DFT results

According to PBE, NbZr3O8 (I4/mmm) (remark: without LO-TO splitting) has a highest zone-center phonon of 645 cm-1.
According to r2SCAN, ordered Ge0.875Si0.125 (P3m1, #156) (ε = -2.25% along [11-20], all other strain components zero) (remark: without LO-TO splitting) has a highest zone-center phonon of 409 cm-1.
At the PBE+D3(BJ) level, trigonal elemental selenium (P3221, #154) (under biaxial strain of +2.4% in the (0001) plane) (remark: without LO-TO splitting) shows a highest zone-center phonon of 208 cm-1. In the lab, unstrained Se (trigonal, P3121) shows a highest zone-centre phonon of 233 cm⁻¹ (vibrational spectroscopy).
At the r2SCAN level, ScGaAl2Sb4 (P4/mmm) (remark: without LO-TO splitting) shows a highest zone-center phonon of 242 cm-1.
At the PBEsol level, Na2CoAlO4 (C2/m, #12) (remark: without LO-TO splitting) shows a highest zone-center phonon of 610 cm-1.
According to MACE-MPA-0 (machine-learned potential), CoPd3Ni2 (Amm2, #38) (remark: without LO-TO splitting) has a highest zone-center phonon of 233 cm-1.
At the LDA level, ScBN2 (P-6m2, #187) (remark: without LO-TO splitting) shows a highest zone-center phonon of 986 cm-1.
According to PET-MAD-S 1.6 (machine-learned potential), Li2CdPb (Fm-3m, #225) (using the Li2CdSb cell parameters) (remark: without LO-TO splitting) has a highest zone-center phonon of 292 cm-1.
At the PET-OMAD-S (machine-learned potential) level, SrBiO2I (Cmcm, #63) (-1.5% [100] uniaxial strain) (remark: without LO-TO splitting) shows a highest zone-center phonon of 510 cm-1.
At the PET-OMat-S (machine-learned potential) level, Hf2GeSiO8 (P-4m2, #115) (remark: without LO-TO splitting) shows a highest zone-center phonon of 1064 cm-1.
According to PET-MAD-S 1.6 (machine-learned potential), zinc-blende tin monocarbide (remark: without LO-TO splitting) has a highest zone-center phonon of 545 cm-1.
According to PET-MAD-S 1.6 (machine-learned potential), HgTe (F-43m) (remark: without LO-TO splitting) has a highest zone-center phonon of 98 cm-1. Measurements on HgTe (zinc blende, F-43m) find a highest zone-centre phonon of 116 cm⁻¹ (film, 1.5 K, resonant Raman scattering).
At the PET-OMAD-S (machine-learned potential) level, cubic SrZrO3 (Pm-3m) (remark: without LO-TO splitting) shows a highest zone-center phonon of 556 cm-1.
According to Stillinger-Weber (force field), wurtzite ZnS (P63mc) (+1.6% uniaxial strain along [11-20]) (remark: without LO-TO splitting) has a highest zone-center phonon of 472 cm-1. Experiment gives unstrained ZnS (F-43m) a highest zone-centre phonon of 276.9 cm⁻¹ (inelastic neutron scattering at room temperature).
At the PET-MAD-S 1.6+D3(BJ) (machine-learned potential) level, CuBiPCl (P3m1, #156) (remark: without LO-TO splitting) shows a highest zone-center phonon of 420 cm-1.
At the PBE level, ordered Ge0.5Si0.5O2 (Cmmm, #65) ((001) biaxial strain, ε∥ = +1.6%, ε⊥ = 0) (remark: without LO-TO splitting) shows a highest zone-center phonon of 809 cm-1.
At the r2SCAN level, PbSrTi2O6 (Amm2, #38) (using the BaSrTi2O6 cell parameters) (remark: without LO-TO splitting) shows a highest zone-center phonon of 701 cm-1.
At the SevenNet-l3i5 (machine-learned potential) level, Pb2ZrSnO6 (Pmm2, #25) (remark: without LO-TO splitting) shows a highest zone-center phonon of 674 cm-1.
At the PET-OMAD-S+D3(BJ) (machine-learned potential) level, ordered Cd0.5Zn0.5Se (R3m, #160) (under biaxial strain of +2% in the (0001) plane) (remark: without LO-TO splitting) shows a highest zone-center phonon of 218 cm-1.
At the SevenNet-0+D3(BJ) (machine-learned potential) level, ordered SbTe0.5Se0.5 (P3m1, #156) (remark: without LO-TO splitting) shows a highest zone-center phonon of 177 cm-1.
At the PBE+D3(BJ) level, In3GaSe3S (P3m1, #156) (remark: without LO-TO splitting) shows a highest zone-center phonon of 272 cm-1.
At the rigid-ion Morse (force field) level, GeSi3O8 (Cmmm) (remark: without LO-TO splitting) shows a highest zone-center phonon of 1022 cm-1.
At the rigid-ion Morse (force field) level, MgSnO3 (R32) (remark: without LO-TO splitting) shows a highest zone-center phonon of 765 cm-1.
According to PBEsol, cubic strontium titanium trioxide (at 4.5 gigapascals) (remark: without LO-TO splitting) has a highest zone-center phonon of 560 cm-1. In experiments on SrTiO3 (cubic perovskite, Pm-3m) at ambient pressure, the highest zone-centre phonon is 546.1 cm⁻¹ (single crystal, 300 K, FTIR reflectivity).
According to PET-MAD-S 1.6 (machine-learned potential), K5AgTe3 (P-62m, #189) (remark: without LO-TO splitting) has a highest zone-center phonon of 146 cm-1.
At the PBE level, β-RuTa (remark: without LO-TO splitting) shows a highest zone-center phonon of 136 cm-1.
At the LDA level, CsMgBi (P4/nmm) (remark: without LO-TO splitting) shows a highest zone-center phonon of 250 cm-1.
According to SevenNet-0 (machine-learned potential), In3PAs2 (Imm2) (remark: without LO-TO splitting) has a highest zone-center phonon of 287 cm-1.
At the Tersoff (force field) level, 2H-gallium monoarsenide (under biaxial strain of +3% in the (0001) plane) (remark: without LO-TO splitting) shows a highest zone-center phonon of 335 cm-1. Experimentally, GaAs (P63mc) has a highest zone-centre phonon of 267 cm⁻¹ (nanostructure, Raman scattering at room temperature).
According to MACE-MPA-0 (machine-learned potential), CdGaS2Cl (P2/m) (remark: without LO-TO splitting) has a highest zone-center phonon of 356 cm-1.
According to r2SCAN+rVV10, gamma-indium(II) selenide (remark: without LO-TO splitting) has a highest zone-center phonon of 228 cm-1. Experimentally, InSe (R3m) has a highest zone-centre phonon of 225 cm⁻¹ (γ (3R), single crystal, A1 nonpolar mode, Raman scattering).
According to SevenNet-l3i5 (machine-learned potential), Cu4GeSiO8 (P3m1) (remark: without LO-TO splitting) has a highest zone-center phonon of 808 cm-1.